Computed values

Formula; Symmetry; Functional; Result; experimental value
TiRbFrSe3; C2/m; r²SCAN+rVV10; "field gradient Vzz (Ti) 4.63 ×10²¹ V/m²; field gradient's asymmetry (Ti) 0.27; quadrupole coupling size (Ti) 27.7 MHz; highest NQR line (Ti) 5.89 MHz"; -
RuCoCsF6; P-1; r²SCAN+U; "field gradient Vzz (Cs) 0.46 ×10²¹ V/m²; field gradient's asymmetry (Cs) 0.21; quadrupole coupling size (Cs) 0.038 MHz; highest NQR line (Cs) 0.008 MHz"; -
Zn4MgLa5; P4/mmm; DFT-r2SCAN; "nearest neighbours (La–Zn) 3.19 Å; nearest neighbours (La–Mg) 3.48 Å"; -
BaRhSb; P213; r²SCAN+rVV10; "states at the Fermi level per eV per atom of its element (Ba 5d) 0.16; states at the Fermi level per eV per atom of its element (Rh 4d) 0.27; states at the Fermi level per eV per atom of its element (Sb 5s) 0.012; states at the Fermi level per eV per atom of its element (Sb 5p) 0.23"; -
Ga2CoLa8; C2/m; DFT-r2SCAN; "field gradient Vzz (Co) -0.79 ×10²¹ V/m²; field gradient's asymmetry (Co) 0.94; quadrupole coupling size (Co) 8.02 MHz; highest NQR line (Co) 1.56 MHz; field gradient Vzz (Ga) -3.00 ×10²¹ V/m²; field gradient's asymmetry (Ga) 0.65"; -
Pu3BiRb4Se8; R-3m; DFT-HSE06; calculated band gap 2.52 eV; -
Am2NpN4; Pbam; DFT-HSE06; calculated band gap 1.70 eV; -
NpRbCs2Cl6; P2_1/c; r²SCAN+U; "quadrupole coupling size (Rb) 2.42 MHz; highest NQR line (Rb) 1.31 MHz"; -
Bi6Au2PtRh; P2_1/c; r²SCAN+rVV10; energy of formation -0.07 eV per atom; -
Sr2Pt3ZnAs4; P-4m2; DFT-r2SCAN; energy of formation -0.82 eV per atom; -
VTaLaGe2; I-4m2; DFT-r2SCAN; calculated band gap with spin-orbit coupling 0.00 eV; -
Gd3ONS2; C2/m; DFT-r2SCAN; "quadrupole coupling size (N) 0.804 MHz; highest NQR line (N) 0.648 MHz"; -
NbHg2F6; P-31m; r²SCAN+rVV10; volume 16.1 Å³ per atom; -
Tl2RbHCl4; Fmm2; r²SCAN+rVV10; energy of formation -1.27 eV per atom; -
Sc4Mg; I4/mmm; DFT-r2SCAN; "nearest neighbours (Sc–Mg) 3.20 Å; nearest neighbours (Sc–Sc) 3.24 Å"; -
C8H4CaO4; P2_1/c; r²SCAN+rVV10; energy of formation -0.79 eV per atom; -
Cs4TlNp3O12; I4/mmm; r²SCAN+U; "electrons per atom (filled shells, Np 6d) 1.7; band centre from the valence band top (filled shells, Np 6d) -3.19 eV; electrons per atom (filled shells, Np 5f) 3.6; band centre from the valence band top (filled shells, Np 5f) -1.66 eV; electrons per atom (filled shells, O 2p) 4.6; band centre from the valence band top (filled shells, O 2p) -2.04 eV"; -
CsKNp2O7; P4/mmm; DFT-r2SCAN; volume 17.5 Å³ per atom; -
Mn2EuSb2; P-3m1; r²SCAN+rVV10; volume 26.7 Å³ per atom; volume 27.71 Å³/atom (diffraction)
Na2PtBr5; Cmcm; r²SCAN+rVV10; "unscreened plasma energy of free electrons 2.57 eV; least unscreened plasma energy over polarisations 0.10 eV; lowest plasmon 2.54 eV; interband onset 4.87 eV; width of clear window above plasmon 2.33 eV; sunlight absorbed by an opaque piece 66 %"; -
V4Eu3LaO16; C222; DFT-r2SCAN; magnetisation 0.61 T; -
ZnNi6W; P4/mmm; DFT-r2SCAN; "plasma frequency 2.19 eV; rms Fermi velocity 3.96 ×10⁵ m/s; resistivity times mean free path 45.4 ×10⁻¹⁶ Ω m²; lowest plasma frequency 2.11 eV; highest plasma frequency 2.23 eV; resistivity times mean free path along best axis 44.7 ×10⁻¹⁶ Ω m²"; -
CeEuB8; Cmmm; DFT-r2SCAN; "field gradient Vzz (Eu) 6.69 ×10²¹ V/m²; field gradient's asymmetry (Eu) 0.60; quadrupole coupling size (Eu) 146 MHz; highest NQR line (Eu) 41.3 MHz"; -
CrBeNaSe3; Cmcm; DFT-r2SCAN; net moment 0.00 μB per atom; -
RhCu3Zn6; P21/m; DFT-r2SCAN; resistivity times mean free path along worst axis 18.1 ×10⁻¹⁶ Ω m²; -
Mg2ZnAsN; P4/mmm; DFT-r2SCAN; "electrons per atom (filled shells, Zn 3d) 10; band centre from the valence band top (filled shells, Zn 3d) -7.25 eV; electrons per atom (filled shells, As 4s) 1.8; band centre from the valence band top (filled shells, As 4s) -10.27 eV; electrons per atom (filled shells, As 4p) 5.0; band centre from the valence band top (filled shells, As 4p) -2.04 eV"; -
GaPtNb; P-6m2; DFT-r2SCAN; "field gradient Vzz (Nb) -12.3 ×10²¹ V/m²; field gradient's asymmetry (Nb) 0.00; quadrupole coupling size (Nb) 94.9 MHz; highest NQR line (Nb) 15.8 MHz; field gradient Vzz (Ga) 6.41 ×10²¹ V/m²; field gradient's asymmetry (Ga) 0.00"; -
Cu4Au; Immm; DFT-r2SCAN; "states at the Fermi level per eV per atom of its element (Cu 3d) 0.097; states at the Fermi level per eV per atom of its element (Au 5d) 0.082"; -
AlInZnS4; I-4; DFT-r2SCAN; calculated least direct gap 2.58 eV; -
Tl2PbBe2F8; R-3m; r²SCAN+rVV10; "electron mass (in the ab plane) 0.79 m_e; electron mass (along c) 6.6 m_e"; -
GaGe2Bi; I-42d; r²SCAN+rVV10; "interband ε2 (0.5 eV) 2.3; interband ε2 (0.75 eV) 7.3; interband ε2 (1 eV) 27; interband ε2 (1.25 eV) 26; interband ε2 (1.5 eV) 21; interband ε2 (2 eV) 14"; -
GaBi3O6; P2_1/c; DFT-r2SCAN; "mean Bader basin volume (Bi) 17.6 Å³; mean Bader basin volume (Ga) 7.3 Å³; mean Bader basin volume (O) 13.1 Å³"; -